{"formula": "LuGaO3", "sg": "C2/m", "case": "(001) surface, 17.9 Å film", "xc": "PBE+D3(BJ)", "IP [eV]": 6.40}
{"formula": "A15 V3Si", "sg": "Pm-3n", "case": "neutral silicon monovacancy, calculated in a cell of 32 atoms", "xc": "AM05", "density of electronic states g(E) within roughly 0.4 eV on either side of the Fermi level [states/eV per atom]": 1.265}
{"formula": "MoNbS4", "sg": "P-6m2", "case": "neutral sulfur monovacancy (next to 3 Nb), calculated in a cell of 24 atoms", "xc": "r2SCAN+rVV10", "density of electronic states g(E) within roughly 0.4 eV on either side of the Fermi level [states/eV per atom]": 0.229}
{"formula": "ordered In0.5Ga0.5Sb", "sg": "P3m1", "xc": "PET-OMAD-S (machine-learned potential)", "cell volume per atom [A^3/atom]": 31.5}
{"formula": "In2GaP3", "sg": "P3m1", "case": "neutral P vacancy (next to 1 Ga and 3 In), under +0.5% of biaxial strain in the (0001) plane ({111} on the underlying cubic axes), 24-atom cell", "xc": "PBE", "remark": "doubtful", "total spin moment m_s of the cell [μB]": 0.398, "largest single-site spin moment (m_max) [μB]": 0.086}
{"formula": "(10-10)-oriented InNbScC surface", "sg": "P63mc", "case": "slab thickness = 5.6 Å", "xc": "PBEsol", "work function Φ [eV]": 3.73}
{"formula": "ordered ZrGe0.5Si1.5N4", "sg": "Pm", "xc": "PBE", "heat of formation [eV per atom]": -0.93}
{"formula": "(11-20)-oriented N-phase NbNaO3 surface", "case": "slab thickness = 8.1 Å", "xc": "LDA", "theoretical smallest direct gap [eV]": 2.929, "experimental value": "bulk NbNaO3 (Pbcm): smallest direct gap 4.45 eV (295 K, spectroscopic ellipsometry)"}
{"formula": "AuSbTe2", "sg": "R3m", "case": "lead atom occupying a gold lattice site, 1/7 substitution", "xc": "PBE+D3(BJ)", "cell length a [Å]": 4.172, "unit cell dimension c [Å]": 21.68, "average nearest-neighbor distance at the 6-coordinate dopant site [Å]": 3.086, "lattice volume change on a per-atom basis [%]": 2.623}
{"formula": "AlMgB4", "sg": "Immm", "xc": "r2SCAN", "cell length a [Å]": 3.039, "unit-cell parameter b [Å]": 5.248, "unit cell dimension c [Å]": 6.660, "density ρ [g/cm^3]": 2.955, "average distance from each atom to its closest neighbor [Å]": 1.970, "shortest nearest-neighbor distance [Å]": 1.748}
{"formula": "ilmenite-type LiNbO3", "sg": "R-3", "case": "(10-11) surface, 8.7 Å film", "xc": "r2SCAN+D3(BJ)", "E_surf [J m-2]": 1.07}
{"formula": "(11-20)-oriented ordered InP0.5Sb0.5 surface", "sg": "R3m", "case": "slab thickness = 8.9 Å", "xc": "revPBE+D3(BJ)", "IP [eV]": 4.77}
{"formula": "CdS", "case": "(11-20) thin film, ~8 Å thick, outermost S replaced by Se", "xc": "PBE", "average distance from each atom to its closest neighbor [Å]": 2.562, "thickness d from the bottommost to the topmost atom [Å]": 6.978, "nearest-neighbour distance from a substitution site to the rest of the slab [Å]": 2.598}
{"formula": "Si2GeC", "sg": "Cm", "xc": "PBEsol", "average distance between Ge and its 4 nearest neighbours [Å]": 2.314, "average distance between C and its 4 nearest neighbours [Å]": 1.985}
{"formula": "TiSnS4", "sg": "P-3m1", "case": "neutral S vacancy (next to 3 Ti), 24-atom cell", "xc": "r2SCANh", "theoretical widest gap in the density of states around E_F [eV]": 0.468, "theoretical gap between the highest occupied and lowest unoccupied levels [eV]": 0.000, "total spin moment m_s of the cell [μB]": 2, "largest single-site spin moment (m_max) [μB]": 0.589}
{"formula": "ZnSnO3", "sg": "R32", "case": "Bi substituting for Sn, 1 in 8", "xc": "PBEsol", "largest single-site spin moment (m_max) [μB]": 0.141}
{"formula": "MgZn2Se3", "sg": "P3m1", "xc": "HSE06@PBE", "theoretical widest gap in the density of states around E_F [eV]": 2.520, "theoretical gap between the highest occupied and lowest unoccupied levels [eV]": 2.520}
{"formula": "(11-20)-oriented ordered Ge0.25Si0.75 surface", "sg": "R3m", "case": "7.8-Å-thick slab passivated with hydrogen", "xc": "PBEsol", "distance between the slab's top and bottom atomic planes, not counting H [Å]": 5.839, "shortest distance between non-H atoms [Å]": 2.339}
{"formula": "(010)-oriented PtIrGe2 surface", "sg": "Pmc21", "case": "slab thickness = 6.3 Å", "xc": "PBE", "work function Φ [eV]": 4.68}
{"formula": "HgCdMgO3", "sg": "Cm", "xc": "SevenNet-0+D3(BJ) (machine-learned potential)", "heat of formation [eV per atom]": -1.33}
{"formula": "rock-salt TaC", "sg": "Fm-3m", "xc": "RPBE", "density of electronic states g(E) within roughly 0.2 eV on either side of the Fermi level [states/eV per atom]": 0.325, "⟨v_F⟩ [10⁵ m/s]": 9.362}
{"formula": "HgSO4", "sg": "Pmn21", "case": "indium atom occupying a mercury lattice site, 12.5% In doping", "xc": "r2SCAN", "theoretical gap between the highest occupied and lowest unoccupied levels [eV]": 0.000}
{"formula": "Mo2Si3C5", "sg": "Imm2", "xc": "PBEsol", "cell volume per atom [A^3/atom]": 11.3}
{"formula": "ordered LiTa0.5Nb0.5O3", "sg": "R3", "case": "neutral hydrogen in an interstitial position, calculated in a cell of 40 atoms", "xc": "PBEsol", "maximum host-atom displacement [Å]": 0.264}
{"formula": "PtSnSe4", "sg": "P2/c", "case": "nanosheet, 1L", "xc": "rev-vdW-DF2", "IP [eV]": 6.08}
{"formula": "(100)-oriented Sr2Cs5Sb3 surface", "sg": "I4/mmm", "case": "slab thickness = 8.8 Å", "xc": "PBEsol", "average distance from each atom to its closest neighbor [Å]": 3.575, "film thickness measured between the outermost atomic centers [Å]": 7.474, "shortest nearest-neighbor distance [Å]": 3.213}
{"formula": "beta-Ga2O3", "sg": "C2/m", "xc": "PBE+D3", "remark": "doubtful: it includes the strain energy of another functional's geometry", "heat of formation [eV per atom]": -1.89, "experimental value": "formation enthalpy -1089.8 kJ/mol (298 K)"}
{"formula": "Pd2Sb2TeSe", "sg": "P21", "xc": "PET-MAD-S 1.6 (machine-learned potential)", "transverse elastic wave velocity in the polycrystal [km/s]": 1.927, "Debye temperature from elastic constants [K]": 226.1}
{"formula": "BaSrSi4", "sg": "I-4m2", "xc": "LDA", "remark": "doubtful: it includes the strain energy of another functional's geometry", "heat of formation [eV per atom]": -0.43}
{"formula": "La2SbBi", "sg": "R-3m", "xc": "PBEsol", "cell length a [Å]": 4.597, "unit cell dimension c [Å]": 22.52}
{"formula": "Cr2Tl", "sg": "I4/mmm", "case": "neutral Tl-on-Cr antisite, 27-atom cell, Tl-rich", "xc": "PET-MAD-S 1.6 (machine-learned potential)", "E_form [eV]": 3.13}
{"formula": "Si4C3Ge", "sg": "P-43m", "case": "P substituting for Si, 1 in 32", "xc": "LDA", "remark": "doubtful: it includes the strain energy of another functional's geometry", "substitution energy [eV]": 0.31}